DFT results

Calculations on PtSn$_2$Te$_6$ [No. 164] with PW91 (remark: doubtful: it includes the strain energy of another functional's geometry) yield a formation energy of -0.15 eV/atom. Calculations on Mg$_{14}$SbSn [No. 38] (biaxial ε$_∥$ = -1.6%, (001) plane) with DFT (LDA) yield a density of states within about 0.4 eV of the Fermi level of 0.417 states/eV per atom. With r2SCAN+D3(BJ), we obtain for Al2SeS [P-6m2] (remark: doubtful: it includes the strain energy of another functional's geometry) a formation energy of -0.93 eV/atom. With MACE-MPA-0 (machine-learned potential), we obtain for O$_5$TaV [No. 25] a volume of 13.4 Å³/atom. Measurements on O5TaV (Pnma) find a volume of 16.19 Å³/atom (diffraction).